DFT results

At the DFT-PBEsol level, PbZnSnSe4 (space group I-4) shows a volume of 30.4 Å³/atom.

According to DFT-PBEsol, HfNbN2 (space group P-6m2) (uniaxial strain ∥ [11-20]: +2%) has a volume of 11.0 Å³/atom.

At the DFT-PBEsol level, SbTe4 (space group P4/mcc) shows a volume of 31.9 Å³/atom.

According to rigid-ion Morse (force field), Sr2ZrTiO6 (space group Amm2) (under an applied pressure of 6 GPa) (remark: doubtful) has a volume of 12.9 Å³/atom.

According to DFT (LDA), Cs4TiSnCl12 (space group P4/mmm) (under an applied pressure of 2 GPa) has a volume of 25.3 Å³/atom.

According to DFT-PBE, cesium metaniobate (CsNbO3) (space group Amm2) has a volume of 19.3 Å³/atom. When CsNbO3 (P21/c) is measured, the volume is 18.67 Å³/atom (diffraction).

At the DFT-PBEsol level, L10 titanium monoaluminide shows a volume of 15.8 Å³/atom.

At the PET-OMAD-S (machine-learned potential) level, TaCuS2 (space group P6_3mc) shows a volume of 15.8 Å³/atom.

According to PET-OMat-S (machine-learned potential), InGa3P3As (space group Cm) has a volume of 22.9 Å³/atom.

According to PET-OMat-S (machine-learned potential), ZrTiSe4 (space group P4/mmm) has a volume of 22.6 Å³/atom. As measured, ZrTiSe4 (P2/m) has a volume of 23.13 Å³/atom (diffraction).

At the DFT-PBEsol level, CdAgCu (space group Imma) (biaxial ε∥ = -2%, (010) plane) shows a volume of 16.1 Å³/atom.

At the optB88-vdW level, hafnium titanate (HfTiO4) (space group R-3m) shows a volume of 10.0 Å³/atom.

According to DFT (LDA), Ge5Si2C (space group P3m1) (-0.5% biaxial strain in the (0001) plane) has a volume of 18.7 Å³/atom.

At the DFT-PBEsol level, ScAlN2 (space group C2/m) shows a volume of 9.8 Å³/atom.

At the MACE-MPA-0 (machine-learned potential) level, Hf3WC4 (space group Pm-3m) shows a volume of 11.9 Å³/atom.

According to DFT-r2SCAN, CdHgSe2 (space group P-4m2) has a volume of 29.3 Å³/atom.